Simulation summary

[r²SCAN] MoTi3N2 (Imm2, #44), +3% uniaxial deformation along [001]: computed bandgap = 0.0 eV
[PBE+D3(BJ)] MgInSe2I (P2/m): computed bandgap = 0.5 eV
[PBEsol] NbAgLi2O4 (P-6m2, #187), under 4 GPa: computed bandgap = 0.0 eV
[HSE06@PBE] Ag2ClBr (P4/mmm, #123) (remark: doubtful: the step to a band edge, which was taken from another method's bands, may not hold here): computed bandgap = 1.3 eV
[PW91] Ni3PtSi8 (P4/mmm, #123): computed bandgap = 0.0 eV
[HSE06@PBE] GaBP2 (P3m1, #156), -1% uniaxial deformation along [0001]: computed bandgap = 1.1 eV
[WC] Mn2CsP2 (I4/mmm, #139), NSP calculation: computed bandgap = 0.0 eV
[PBE] PZT 50/50 (R3m, #160), +1% (0001) biaxial strain, out-of-plane dimension fixed: computed bandgap = 2.8 eV
[r²SCAN] Zn4CdS5 (R3m, #160): computed bandgap = 2.1 eV; vs measured: Zn4CdS5 (alloy, F-43m): band gap 3.25 eV (film, 190 nm, optical absorption)
[HSE06@PBE] SnSi3 (R3, #146): computed bandgap = 0.9 eV
[PBE] Hf2TiSi6 (C222, #21), at the lattice parameters of TiTa2Si6: computed bandgap = 0.0 eV
[PBE] calcite-type VBO3 (R-3c), no spin: computed bandgap = 0.0 eV
[PBEsol] C14 Laves phase NbFe2 (remark: doubtful): computed bandgap = 0.0 eV
[HSE03] yttrium niobate (P-4m2, #115): computed bandgap = 2.8 eV; vs measured: YNbO4 (C2/c): optical gap 4.4 eV (luminescence excitation spectrum)
[PBE] Ni2SeO (P4/mmm, #123), at the lattice parameters of Ni2SO: computed bandgap = 0.0 eV
[PBEsol] Y4S5O (Cm, #8): computed bandgap = 1.8 eV
[PBEsol] ε-SnAg3, (001) biaxial strain, ε = +2.4%: computed bandgap = 0.0 eV; vs measured: unstrained SnAg3 (Pmmn): band gap 0 eV (a metal, no gap)
[HSE06@PBE] boron nitride, nanosheet: computed bandgap = 5.6 eV
[r²SCAN] HfZrGe2Se8 (C222): computed bandgap = 0.2 eV
[TASK] Al3GaAs4 (Pm, #6), applied [001]–[100] shear of +1.5%: computed bandgap = 2.1 eV; vs measured: unstrained Ga0.25Al0.75As (alloy, F-43m): band gap 2.0 eV (300 K, indirect, Schottky barrier photoresponse)
[GW (G₀W₀@PBE)] RbLiTa2O6 (Pmm2): computed bandgap = 3.5 eV
[HSE06@PBE] HgCd3S4 (P3m1, #156): computed bandgap = 1.5 eV
[r²SCAN] ZnSnN2 (R-3m), on the lattice of ZnGeN2: computed bandgap = 2.0 eV
[GW (G₀W₀@PBEsol)] GaInCu2O4 (P2/m, #10): computed bandgap = 1.9 eV